Calculated properties

Calculations on the Nb-Fe-Cu compound Nb4FeCu (space group P4/mbm) (2 + 2 superlattice) with SevenNet-l3i5 (machine-learned potential) yield a bulk modulus K of 188 GPa.
Calculations on Mg4ZnSiAl4 (space group Pmma) (2 + 2 superlattice) with DFT-HSE06 yield an atomic volume of 18.3 Å^3/atom.
Calculations on ordered ZnIn0.5Ga0.5PO (space group Pm) (1 + 1 superlattice) with BEEF-vdW yield an optical reflectivity at a wavelength of 589 nm of 27.09 %, a RI at 589 nm of 3.022, an extinction coefficient k at 589 nm of 0.635, a RI at 193 nm of 1.718 and an extinction coefficient k at 193 nm of 2.096.
With r²SCAN+rVV10, we obtain for Cu3Au-type SnNi3 a formation energy of -0.17 eV/atom. Experiment gives SnNi3 (MgCd3 type, P63/mmc) a formation enthalpy of -24.6 kcal/mol (298 K).
Calculations on vanadium aluminum carbide MAX phase with PET-MAD-S 1.6 (machine-learned potential) yield an atomic volume of 11.8 Å^3/atom.
With DFT-HSE06, we obtain for ordered LaNiSn0.5Si0.5N (space group P2_1/m) (2 + 2 superlattice) an electronic density of states near the Fermi level (within about 0.4 eV) of 0.308 states/eV per atom.
With PET-OMat-S+D3(BJ) (machine-learned potential), we obtain for AgCuAlGaSe2Te2 (space group C2) (1 + 1 superlattice) an elastic Debye temperature θ_D of 212.7 K.
With DFT (LDA), we obtain for Mn2CoRhZn4 (space group P4/mmm) (1 + 1 superlattice) a net magnetic moment μ of 1.00 μ_B/atom.
With mTASK, we obtain for Ir2TeSeF2 (space group P3m1) (1 + 1 superlattice) a harmonic mean of the directional hole effective masses of 1.149 m_e.
Calculations on ZrSnPt2S2Se6 (space group Pm) (1 + 1 superlattice) with r²SCAN+D3(BJ) yield a conduction-band effective mass of 0.53 m_e.
Calculations on AlB2-type CaSi2 (space group P6/mmm) with DFT-PBEsol yield an atomic volume of 19.9 Å^3/atom. When CaSi2 (P-3m1) is measured, the volume is 22.25 Å³/atom (diffraction).
With DFT-PBEsol, we obtain for the Mo-V compound MoV4 (space group I4/m) a formation energy of -0.06 eV/atom.
Calculations on Hf4CN2 (space group I-4m2) with PET-MAD-S 1.6 (machine-learned potential) yield an atomic volume of 13.5 Å^3/atom.
Calculations on D022 niobium trialuminide with DFT-r2SCAN yield a mass density of 4.593 g cm⁻³, a mean nearest-neighbour distance of 2.708 Å, a cell length a of 3.830 Å, a c-axis lattice parameter of 8.569 Å and a mean nearest-neighbour (NN) distance of niobium for a coordination number of 12 of 2.818 Å. In the lab, NbAl3 (I4/mmm) shows a = 3.832, c = 8.597 Å (D0_22, polycrystal, about 0.9 at.% Ni dissolved, X-ray diffraction). In the lab, NbAl3 (DO22, I4/mmm) shows a density of 4.5 g/cm³ (approximate).
With DFT-r2SCAN, we obtain for the Pd-Sn-Pb compound Pd6SnPb (space group R-3m) (2 + 2 superlattice) (remark: doubtful: the k-mesh, or the interpolation on it, may be too coarse) an electronic density of states near the Fermi level (within about 0.4 eV) of 0.418 states/eV per atom.
With MACE-MPA-0 (machine-learned potential), we obtain for Sr2FeCuO4 (space group Amm2) (1 + 1 superlattice) an atomic volume of 15.1 Å^3/atom.
With MACE-MPA-0 (machine-learned potential), we obtain for the Sc-Cu-Ag compound ScCu2Ag3 (space group Imm2) a formation energy of -0.10 eV/atom.
With DFT-HSE06, we obtain for tetragonal scheelite bismuth vanadate (space group I4_1/a) a formation energy of -2.00 eV/atom.
Calculations on the Ta-Ru compound Ta5Ru (space group C2/m) with PET-OMAD-S (machine-learned potential) yield a formation energy of -0.18 eV/atom.
Calculations on the Ta-Re-W-Cr compound Ta4ReWCr2 (space group Pmm2) with DFT-r2SCAN yield a mass density of 15.92 g cm⁻³, a mean nearest-neighbour distance of 2.679 Å, a cell length a of 3.151 Å, a cell parameter along the b axis of 4.480 Å, a c-axis lattice parameter of 8.850 Å and a mean nearest-neighbour (NN) distance of chromium for a coordination number of 8 of 2.703 Å.
With DFT (LDA), we obtain for TiSnSe2S2 (space group P2/m) (2 + 2 superlattice) (remark: doubtful: it includes the strain energy of another functional's geometry) a formation energy of -0.84 eV/atom.
With DFT-PBEsol, we obtain for the Ta-Co compound TaCo (space group Pm-3m) (remark: not the ground state) an atomic volume of 14.0 Å^3/atom.
With MACE-MPA-0 (machine-learned potential), we obtain for ordered BaTa0.5Nb0.5O3 (space group P4/mmm) (1 + 1 superlattice) a polycrystalline shear modulus in the Voigt-Reuss-Hill approximation of 73.60 GPa, a Young's modulus (Voigt–Reuss–Hill average) of 191.0 GPa, a Hill-averaged Poisson ratio of 0.297, a polycrystalline longitudinal elastic wave velocity v_l of 5.828 km s⁻¹, a v_t (polycrystal) of 3.130 km s⁻¹ and an elastic Debye temperature θ_D of 429.2 K.
With r²SCAN+rVV10, we obtain for zirconium tungsten selenide (ZrWSe4) (space group R3m) (1 + 1 superlattice) a mass density of 7.180 g cm⁻³, a mean nearest-neighbour distance of 2.615 Å, a cell length a of 3.491 Å, a c-axis lattice parameter of 38.85 Å, a mean nearest-neighbour (NN) distance of zirconium for a coordination number of 6 of 2.658 Å and a mean nearest-neighbour (NN) distance of tungsten for a coordination number of 6 of 2.573 Å.